First-principles data

According to GGA-PBEsol, tetragonal WB has a bulk modulus B of 362 GPa. In the lab, it shows a bulk modulus of 381 GPa (powder, radial X-ray diffraction in a diamond anvil cell to 36 GPa).

At the r²SCAN level, a neutral O vacancy in CdZn(CO3)2 (R-3) shows a net magnetic moment of the vacancy supercell relative to the pristine supercell of 0.00 μB.

At the r²SCAN level, Tl2Te3O7 (P-1) shows a ΔHf of -1.04 eV per atom.

At the r²SCANh level, BiGa7Al24N32 (Cm) shows a calculated energy band gap of 2.90 eV.

According to rev-vdW-DF2, Sn3TeS2 (P-3m1) has a magnetization M of 0.00 μB per atom.

At the r²SCAN+rVV10 level, the (001) facet of Si2BAs (I-42d) (remark: may be polar) shows a γ_surf of 1.81 J/m^2.

According to HSE06 with spin-orbit coupling, CsAg2BiS3 (P21/c) has a calculated energy band gap of 1.25 eV.

At the r²SCAN level, the (010) surface of ZrFeIr (Imma) shows a work function Φ of 4.23 eV.

At the r²SCAN level, Y3Ni4Si4 (Immm) shows a ΔHf of -0.85 eV per atom.

According to r²SCAN, the (210) facet of Gd2SnO5 (Pnma) has a γ_surf of 0.89 J/m^2.

At the r²SCAN, for its lowest face level, Ti6SiN4 (Cmcm) shows a surface energy γ of 1.56 J/m^2 and a workfunction ϕ of 3.51 eV.

At the r²SCAN+rVV10 level, Nd6DySe8 (Fm-3m) shows a crystallographic density Dx of 6.66 g/cc, an E_compound − E_competing phases of -2 meV per atom and an electronic density of states at the Fermi level N(EF) of 0.37 per eV per atom.

According to r²SCAN, CaHfN2 (I41/amd) has an atomic volume of 12.9 Å³ per atom.

At the r²SCAN+rVV10 level, La12Sn5S28 (P1) shows a modulus of rigidity of 26 GPa and an elastic modulus (E) of 69 GPa.

According to r²SCAN+rVV10, Na2SnBi (P4/mmm) has a crystallographic density Dx of 5.84 g/cc, an E_compound − E_competing phases of 46 meV per atom, an E_coh of 2.37 eV per atom and an electronic density of states at the Fermi level N(EF) of 0.41 per eV per atom.

According to an optimally tuned hybrid with spin-orbit coupling, double perovskite Ba2InTaO6 has a calculated energy band gap of 6.45 eV.

According to r²SCAN+rVV10, Co2PtNb4Se12 (C2/m) has a crystallographic density Dx of 6.69 g/cc, an E_compound − E_competing phases of -2 meV per atom, an E_coh of 4.77 eV per atom and an electronic density of states at the Fermi level N(EF) of 0.15 per eV per atom.

At the r²SCAN level, Fe6AlGe (P4/mmm) (elements: metals) shows a lowest E_f (antisite pair) of -0.07 eV.

According to HSE06+D3, CaBiS2F (P4/nmm) has a calculated lowest direct bandgap of 1.02 eV, a bandgap calculated with spin–orbit coupling (SOC) of 0.48 eV, a crystallographic density Dx of 5.36 g/cc and an E_compound − E_competing phases of 36 meV per atom.

According to r²SCAN, Sr6Ge5N2 (Pmmn) has an atomic volume of 25.4 Å³ per atom.

According to r²SCAN, Sr2P2Se6 (P21/c) has an atomic volume of 27.4 Å³ per atom. Experimentally, Sr2P2Se6 (P21/c) has a volume of 26.68 Å³/atom (diffraction).

At the r²SCAN level, TaMn3 (Fm-3m) shows a bulk modulus B of 105 GPa.

At the r²SCAN level, the (010) surface of SrZrO3 (Cmcm) shows a γ_surf of 1.27 J/m^2.

According to r²SCAN, HoIrSn (P-62m) has a modulus of rigidity of 47 GPa and an elastic modulus (E) of 125 GPa.

At the r²SCAN+rVV10 level, the (111) facet of La4Zn2O (Fd-3m) shows a γ_surf of 1.14 J/m^2.

At the r²SCAN level, ScMn6GaSn5 (P-6m2) (remark: the magnetic order is undecided) shows a largest local moment of 3.57 μB, a Js of 0.00 T, an unsigned degree of spin polarisation at EF of 0.00 % and an energy advantage of parallel spin alignment over the best alternative arrangement of -3 meV per magnetic atom.

According to r²SCAN, Zr4PtGa (P4/mcc) has a modulus of rigidity of 29 GPa and an elastic modulus (E) of 81 GPa.

At the r²SCAN level, ζ-Mn2N (Pbcn) shows a bulk modulus B of 111 GPa.

According to r²SCAN, Au8Sn3 (P-1) has a magnetization M of 0.00 μB per atom.

At the r²SCAN level, Chevrel phase HoMo6Se8 shows a bulk modulus B of 81 GPa.

At the HSE06 level, KNaLaNbO5 (P4/nmm) shows a calculated lowest direct bandgap of 5.12 eV and a bandgap calculated with spin–orbit coupling (SOC) of 5.06 eV.

According to r²SCAN, MnRhGe (Ima2) has a calculated energy band gap of 0.00 eV.